First-principles data

Compound & Space group & System & Functional & Remark & Result & experiment \\
\hline
cristobalite-type BAsO4 & No. 82 & - & optB86b-vdW & - & cell volume per atom 11.4 A^3/atom & volume 11.26 Å³/atom (diffraction) \\
monoclinic GeSi11 & No. 5 & - & PET-OMAD-S (machine-learned potential) & without LO-TO splitting & highest phonon wavenumber at q = 0 (without LO–TO splitting) 501 cm-1 & - \\
α-Zn3P2 & No. 137 & under biaxial strain of +1% in the (100) plane & PBEsol & - & elastic strain energy 1.329 meV atom⁻¹; ⟨σ_∥⟩ (tension positive) 1.176 GPa & - \\
trigonal Ge5Si & No. 156 & - & GFN1-xTB (tight binding) & without LO-TO splitting & highest phonon wavenumber at q = 0 (without LO–TO splitting) 317 cm-1 & - \\
monoclinic ZrGeSi4N8 & No. 6 & under biaxial strain of -2.4% in the (001) plane & GFN1-xTB (tight binding) & doubtful & CBM effective mass 3.37 m_0 & - \\
tetragonal ordered Ge0.75Sn0.25 & No. 115 & under uniaxial strain of -1.2% in the [110] direction & LDA & - & density of electronic states g(E) within roughly 0.2 eV on either side of the Fermi level 0.035 states/eV per atom; elastic strain energy 0.895 meV atom⁻¹; σ (uniaxial, tension positive) -0.971 GPa & - \\
orthorhombic Nb2O5 & No. 55 & under biaxial strain of +1.5% in the (010) plane & PBE & - & CBM effective mass 0.94 m_0 & Nb2O5 (α): electron mass 4 m_e (oxygen-deficient, n-type, Seebeck effect) \\
GaInAsSb & R3m & +3% uniaxial strain along [0001] & SevenNet-0 (machine-learned potential) & - & elastic strain energy 4.567 meV atom⁻¹; σ (uniaxial, tension positive) 1.651 GPa & - \\
orthorhombic Co2MoTa & No. 65 & strained +1.2% in shear between [001] and [100] & PBE & doubtful: the k-mesh, or the interpolation on it, may be too coarse & density of electronic states g(E) within roughly 0.2 eV on either side of the Fermi level 0.975 states/eV per atom; average band velocity magnitude at E_F 3.767 10⁵ m/s & - \\
cubic AlLaO3 & No. 221 & under biaxial strain of -1.5% in the (001) plane & r2SCAN & - & calculated E_g 3.59 eV & unstrained AlLaO3 (amorphous): band gap 5.6 eV \\
Hf3Ti2NbN6 & Amm2 & +4.5% uniaxial strain along [100] & PBEsol & - & cell parameter a 4.605 Å; b lattice parameter 4.379 Å; lattice parameter c 13.14 Å; mass density 10.13 g/cc; average nearest-neighbor distance 2.135 Å; minimum first-shell distance around Ti 2.121 Å & - \\
tetragonal Al8Fe4Tm & No. 139 & - & PBE & - & cell parameter a 8.669 Å; lattice parameter c 5.014 Å & a = 8.695, c = 5.015 Å (CeMn4Al8 type) \\
trigonal TiSi3O8 & No. 143 & pressure: 1.5 GPa & r2SCAN & - & cell parameter a 5.063 Å; lattice parameter c 8.889 Å; mass density 2.189 g/cc; average nearest-neighbor distance 1.625 Å; mean bond length between the Ti site and its 4 nearest neighbours 1.801 Å & - \\
rock-salt NaCl & Fm-3m & +2% uniaxial strain along [001] & revPBE & without LO-TO splitting & highest phonon wavenumber at q = 0 (without LO–TO splitting) 137 cm-1 & NaCl (Fm-3m): highest zone-centre phonon 164 cm⁻¹ (film, far-infrared transmission) \\
Li7Ag2N3 & R-3m & - & MACE-MPA-0+D3(BJ) (machine-learned potential) & without LO-TO splitting & highest phonon wavenumber at q = 0 (without LO–TO splitting) 744 cm-1 & - \\
monoclinic Ba4SbNbS8 & No. 12 & under uniaxial strain of -2.4% in the [010] direction & PBE & doubtful & density of electronic states g(E) within roughly 0.4 eV on either side of the Fermi level 0.199 states/eV per atom & - \\
β-Co & - & - & PBE & - & density of electronic states g(E) within roughly 0.2 eV on either side of the Fermi level 1.183 states/eV per atom; average band velocity magnitude at E_F 3.717 10⁵ m/s; spin polarization near the Fermi level -73.57 %; maximum atom-resolved spin moment 1.730 Bohr magnetons & Co (cubic close-packed (fcc), nanocrystalline, Fm-3m): ordered moment 1.8 μB (film, 21.6 nm, for Co, 300 K, SQUID magnetometry) \\
orthorhombic HfPbO2S & No. 25 & pressure: 16 GPa & HSE06@PBE & - & calculated direct band gap 1.660 eV & - \\
GaAlIn4Te6 & - & two-dimensional structure & PBEsol & - & average nearest-neighbor distance 2.695 Å; thickness between the outermost atoms 5.595 Å; cell parameter a 4.198 Å; b lattice parameter 21.84 Å; mean bond length between the Te site and its 3 nearest neighbours 2.783 Å & - \\
cubic perovskite TaLiO3 & - & - & LDA & - & calculated direct band gap 3.007 eV & TaLiO3 (R3c): smallest direct gap 4.9 eV (298 K) \\
hexagonal MoPtSe2Te2 & No. 187 & - & rev-vdW-DF2 & - & mass density 8.499 g/cc; average nearest-neighbor distance 2.652 Å; cell parameter a 3.442 Å; mean bond length between the Pt site and its 6 nearest neighbours 2.732 Å & - \\
Na9Sn4 & Cmcm & - & r2SCAN & - & cell volume per atom 28.0 A^3/atom & volume 28.99 Å³/atom (diffraction) \\
trigonal ordered Sn0.25Si0.75 & No. 156 & under uniaxial strain of +1.2% in the [1-100] direction & PET-MAD-S 1.6 (machine-learned potential) & - & elastic strain energy 1.060 meV atom⁻¹; σ (uniaxial, tension positive) 1.238 GPa & - \\
rock-salt CdTe & - & - & r2SCAN & - & D(E_F) 0.402 states/eV per atom; average band velocity magnitude at E_F 4.657 10⁵ m/s; Hill shear modulus 23.69 GPa; E_VRH 62.07 GPa; elastic constant C11 93.39 GPa; elastic constant C12 35.01 GPa & CdTe (F-43m): shear modulus 14 GPa (polycrystal, 298 K); CdTe (zincblende, F-43m): Young's modulus 37 GPa \\